Compound; Symmetry; System; Theory; Remark; Maximum zone-center phonon frequency (no LO-TO splitting) [cm⁻¹]; experiment
magnesium iodide (MgI2); -; two-dimensional (2D) nanosheet, -1.6% in-plane uniaxial strain perpendicular to the shortest lattice vector; DFT-PBEsol; without LO-TO splitting; 295; -
AlPO4; I-4; -; DFT-r2SCAN; without LO-TO splitting; 1117; -
half-Heusler GePtTi; F-43m; (001) biaxial strain, ε = +1.6%; DFT-PBEsol; without LO-TO splitting; 250; -
molybdenum sulfide (MoS2); -; two-dimensional (2D) nanosheet, +0.8% in-plane uniaxial strain perpendicular to the shortest lattice vector; DFT (LDA); without LO-TO splitting; 477; -
tetragonal O2Zr; -; -; DFT (LDA); without LO-TO splitting; 661; highest zone-centre phonon = 648 cm⁻¹ (tetragonal, powder, Raman spectroscopy)
lead tin selenide (PbSn2Se3); P-3m1; ε = -4.5% along [0001], all other strain components zero; SevenNet-l3i5 (machine-learned potential); without LO-TO splitting; 157; -
ordered Ge0.375Si0.625; P3m1; (0001) biaxial strain, ε = -1%; PET-MAD-S 1.6 (machine-learned potential); without LO-TO splitting; 496; -
BInPSb; R3m; -; DFT-PBEsol; without LO-TO splitting; 681; -
SnSiO4; Cmmm; -0.5% biaxial strain in the (010) plane; SevenNet-l3i5 (machine-learned potential); without LO-TO splitting; 810; -
Sb2Te3; R-3m; -; r2SCAN+D4; without LO-TO splitting; 173; highest zone-centre phonon = 165 cm⁻¹ (rhombohedral, Raman spectroscopy)
chromium molybdenum oxide (Cr2MoO9); Cmmm; -; PET-OMat-S (machine-learned potential); without LO-TO splitting; 678; -
barium strontium titanium oxide (Ba2SrTi3O9); Cm; -; rigid-ion Morse (force field); "doubtful; without LO-TO splitting"; 760; -
AuInSn; Amm2; -; PET-OMAD-S (machine-learned potential); without LO-TO splitting; 143; -
2H-S2Ta; -; -; PBE+D3(BJ); without LO-TO splitting; 398; highest zone-centre phonon = 404 cm⁻¹ (2H, single crystal, 300 K, Raman spectroscopy)
zinc sulfide (ZnS); P63/mmc; -; DFT-r2SCAN; without LO-TO splitting; 303; ZnS (F-43m): highest zone-centre phonon = 276.9 cm⁻¹ (inelastic neutron scattering at room temperature)
BrClCuLi; P3m1; -; optB88-vdW; without LO-TO splitting; 373; -